SbVAs2F2 (P-6m2), on the lattice of SbNbAs2F2; PBE+D3(BJ); density of states within about 0.2 eV of the Fermi energy 0.515 states/eV per atom
WCu (P4/nmm); WC; density of states within about 0.2 eV of the Fermi energy 0.564 states/eV per atom; average Fermi velocity 4.091 10⁵ m/s
Ta2O5 (Pbam, no. 55); DFT (PBEsol) (remark: doubtful); directional harmonic mean hole mass ⟨1/mh*⟩⁻¹ 4.787 m_e
MoSTe (P-3m1), +1.5% biaxial strain in the (0001) plane; PET-OMAD-S+D3(BJ) (machine-learned potential); strain energy Es 5.589 meV/atom; average of the two in-plane principal stresses (tension taken as positive) 2.990 GPa
TaVO5 (Pmn21); DFT (PBE); lattice parameter along the a axis 3.764 Å; b lattice parameter 3.965 Å; unit-cell parameter c 12.51 Å; crystallographic density Dx 5.548 g/cm^3; nearest-neighbor distance averaged over all atoms 1.796 Å
CaRu2ZrO6 (R32, no. 155), 10 GPa; DFT (PBE); calculated energy band gap 0.00 eV
Se (Pmc21, no. 26), 1.5 GPa; SCAN; density of states at the Fermi level 0.463 states/eV per atom
MgO; PET-OMat-S (machine-learned potential); volume 9.6 Å³ per atom; vs measured: volume = 9.34 Å³/atom (diffraction)
InN, +3% biaxial strain in (0001), no Poisson relaxation; DFT (PBEsol) (remark: without LO-TO splitting); ω_max(Γ) 520 cm^-1; vs measured: InN (F-43m): highest zone-centre phonon = 457 cm⁻¹ (film, Raman scattering)
Cs2SnBr3I3 (R3m), -2% biaxial strain in the (11-20) plane; PET-MAD-S 1.6 (machine-learned potential); strain energy Es 2.307 meV/atom; average of the two in-plane principal stresses (tension taken as positive) -0.504 GPa
TlSe-type TlInS2, [001], [100] shear strain component = +3%; HSE06@PBE; calculated energy band gap 1.43 eV; vs measured: unstrained TlInS2 (C2/c): band gap = 2.2 eV (indirect)
ordered Ca0.5Sr0.5SnO3 (Amm2, no. 38); r2SCAN+D3(BJ); calculated minimum direct band gap 3.123 eV
ordered Al0.5Ga0.5P (P-4m2, no. 115); GFN1-xTB (tight binding); frequency of the lowest Γ-point optical mode (negative values denote imaginary frequencies) 105.9 cm^-1
Nb4VCr2N7 (C2/m); DFT (PBEsol) (remark: doubtful); magnetic moment per atom 0.23 μB per atom
Zr9Fe6CoIn14 (Fm-3m, no. 225); DFT (PBE); largest atomic spin magnetic moment 0.010 μB
trigonal Mg3Sb2; DFT (PBEsol); calculated minimum direct band gap 1.131 eV
YGaN2 (P-4m2, no. 115); GW (G0W0 from PBE); calculated minimum direct band gap 2.330 eV
MgCuZn4O6 (P3m1, no. 156), 2 GPa; CHGNet 0.3.0 (machine-learned potential); volume 12.1 Å³ per atom
WNbS2Se2 (P-6m2); PBE+D3(BJ); density of states within about 0.2 eV of the Fermi energy 0.475 states/eV per atom
ilmenite-type MnSnO3; rigid-ion Morse (force field); volume 12.2 Å³ per atom; vs measured: volume = 12.02 Å³/atom (diffraction)
SnBi (Pm-3m, no. 221); DFT (PBE); average Fermi velocity 12.61 10⁵ m/s; relative energy E_rel (reference: Cmce structure) 47.89 meV/atom
InScAlN3 (P21, no. 4), lattice fixed to that of InGaAlN3; DFT (r2SCAN); calculated minimum direct band gap 3.695 eV
YAlO3 (R32, no. 155), -1.2% axial strain in the [1-100] direction; DFT (PBEsol) (remark: without LO-TO splitting); ω_max(Γ) 698 cm^-1
ordered Sn0.75Si0.25O2 (Pmmm, no. 47); SevenNet-0 (machine-learned potential); volume 11.5 Å³ per atom
TiPtNi2Si4 (Pm, no. 6), biaxial ε∥ = +1.6%, (001) plane; DFT (PBE); lattice parameter along the a axis 5.514 Å; b lattice parameter 3.793 Å; unit-cell parameter c 5.639 Å; crystallographic density Dx 6.916 g/cm^3; nearest-neighbor distance averaged over all atoms 2.372 Å; d_min(Ni–first shell) 2.294 Å
MgSn2ZnO4 (I4mm); PBE+D3(BJ) (remark: doubtful); directional harmonic mean hole mass ⟨1/mh*⟩⁻¹ 1.912 m_e
BiSb3Se2Te4, 2D form; DFT-LDA; calculated energy band gap 0.58 eV
Cu3Au-type LiAu3; RPBE; bulk modulus B 88 GPa
ordered AlP0.5As0.5 (R3m, no. 160), +3% axial strain in the [0001] direction; GFN1-xTB (tight binding); volume 21.8 Å³ per atom
YAl2N3 (P-3m1, no. 164), lattice fixed to that of YSc2N3; PBE+D2; calculated minimum direct band gap 1.512 eV
SiSn (P63mc); DFT (PBEsol) (remark: doubtful: it includes the strain energy of another functional's geometry); formation enthalpy 0.16 eV/atom
YInGa2O6 (R3); DFT (r2SCAN) (remark: doubtful: it includes the strain energy of another functional's geometry); formation enthalpy -2.43 eV/atom